DFT results

## 1T-molybdenum disulfide, at a pressure of 2 GPa
rev-vdW-DF2 results
average volume per atom: 16.9 Å³/atom
lab value: MoS2 (R3m) at ambient pressure: volume = 17.73 Å³/atom (diffraction)

## PdTe5 [C2/m], -2% biaxial strain in the (001) plane
PBEsol+SOC results
density of states within about 0.2 eV of the Fermi energy: 0.237 states/eV per atom

## PbSiP2 [#156], biaxial ε∥ = -1.5%, (0001) plane
LDA results
density of states within about 0.2 eV of the Fermi energy: 0.101 states/eV per atom

## BaYCu2Pb2 [P-3m1]
vdW-DF-cx results
average volume per atom: 25.7 Å³/atom

## Fe3Sn [P63/mmc]
HSE06 results
density of states within about 0.2 eV of the Fermi energy: 0.315 states/eV per atom
near-EF spin polarization: -23.87 %
largest atomic spin magnetic moment: 3.076 Bohr magnetons
lab value: ordered moment = 2.2 μB (for Fe, saturation magnetisation)

## Y3Fe2B2N3 [#139], spin polarization neglected
optB86b-vdW results
remark: doubtful: it includes the strain energy of another functional's geometry
E − EFM (reference started ferromagnetic): 118.6 meV per Fe atom

## Mg2AsN3 [#36], +1.12% [100]/[001] shear strain
AM05 results
theoretical energy gap: 2.72 eV

## Ti5Pb [#65]
r2SCAN results
calculated density: 6.768 g/cm^3
average nearest-neighbor distance: 2.855 Å
lattice constant a: 4.101 Å
b-axis length: 13.24 Å
unit-cell parameter c: 4.036 Å
average Pb-site bond length (12 nearest neighbors): 3.010 Å

## Ga3Al4As4Sb3 [#160]
MACE-MPA-0 (machine-learned potential) results
elastic stiffness c44: 24.57 GPa
Poisson's ratio from the Hill-averaged bulk and shear moduli: 0.294
calculated Vickers hardness (empirical relation): 4.266 GPa
vL (polycrystal): 4.640 km/s
transverse sound velocity vt of the polycrystalline aggregate: 2.505 km/s
θD from elastic constants: 281.5 K

## C7H6P2 [P21]
LDA results
remark: doubtful
effective mass of electrons: 3.09 m_0

## NiGeO2 [#1]
r2SCAN results
formation enthalpy: -1.04 eV atom⁻¹

## CoPtCu3Al3 [P4mm], on the lattice of CoPtNi3Al3
PBEsol+SOC results
density of states within about 0.2 eV of the Fermi energy: 0.322 states/eV per atom
largest atomic spin magnetic moment: 0.376 Bohr magnetons
maximum absolute m_orb over all atomic sites: 0.018 Bohr magnetons

## Mn2Co3NiAu2N [#42], biaxial ε∥ = -1.5%, (001) plane
PBEsol results
density of states within about 0.2 eV of the Fermi energy: 0.708 states/eV per atom
near-EF spin polarization: -23.91 %
largest atomic spin magnetic moment: 2.645 Bohr magnetons
elastic strain energy: 5.116 meV/atom
direction-averaged in-plane stress σip (positive for tension): -4.927 GPa

## Co2Pd3Ni [#12]
EAM (force field) results
average volume per atom: 13.2 Å³/atom

## Cs2SnBr4I2 [I4/mmm], on the lattice of Cs2SnCl4I2
PBEsol results
elastic stiffness c33: 21.62 GPa
elastic stiffness c44: 7.42 GPa
Poisson's ratio from the Hill-averaged bulk and shear moduli: 0.392
vL (polycrystal): 2.297 km/s
transverse sound velocity vt of the polycrystalline aggregate: 0.968 km/s
θD from elastic constants: 99.69 K

## Ba2SrWO6 [#12], biaxial ε∥ = +1.5%, (010) plane
r2SCAN results
theoretical energy gap: 3.27 eV

## Ni2Au3CuSn6 [#162]
MACE-MPA-0 (machine-learned potential) results
average volume per atom: 20.7 Å³/atom

## Ti2IrCo [#166]
OFR2 results
magnetic moment: 0.00 μ_B/atom

## Nb2MoAu2 [#139]
r2SCAN+SOC results
density of states within about 0.2 eV of the Fermi energy: 0.527 states/eV per atom

## SnHg3Se4 [#121]
r2SCAN results
formation enthalpy: -0.19 eV atom⁻¹

## HgInGa4S8 [P-42m]
r2SCAN results
formation enthalpy: -0.65 eV atom⁻¹

## SrGa2P2 [#194]
optB88-vdW results
average volume per atom: 23.2 Å³/atom

## Mg2Zn2CdSe4Te [Cm], Cm order with 47% unlike pairs
LDA results
remark: doubtful: it includes the strain energy of another functional's geometry
formation enthalpy: -0.72 eV atom⁻¹

## VCrPt6 [P4/mmm]
PBEsol results
transverse sound velocity vt of the polycrystalline aggregate: 2.575 km/s
θD from elastic constants: 351.8 K

## Mg4MnSe4Te [I-4]
r2SCAN results
elastic stiffness c33: 59.65 GPa
elastic stiffness c44: 23.47 GPa
largest atomic spin magnetic moment: 4.475 Bohr magnetons
Poisson's ratio from the Hill-averaged bulk and shear moduli: 0.347
vL (polycrystal): 4.382 km/s
transverse sound velocity vt of the polycrystalline aggregate: 2.121 km/s

## Co6GaAl5 [#65]
AM05 results
theoretical energy gap: 0.00 eV

## TaRh [Pmma]
optB88-vdW results
density of states within about 0.4 eV of the Fermi energy: 0.826 states/eV per atom

## Co7Al [#225], biaxial ε∥ = +1.6%, (001) plane
r2SCAN results
average volume per atom: 11.2 Å³/atom

## ScAg2InS4 [P2/m]
PBEsol results
bulk elastic modulus: 50 GPa

## Ge2STe [Amm2]
rev-vdW-DF2 results
remark: doubtful: the gap is so narrow that the bands may be crossed or inverted
theoretical energy gap: 0.09 eV

## CaPbTi2O6 [#38]
mBJ results
theoretical minimum direct energy gap: 3.253 eV

## TaNi3Si5 [#44]
PBEsol results
density of states within about 0.2 eV of the Fermi energy: 0.465 states/eV per atom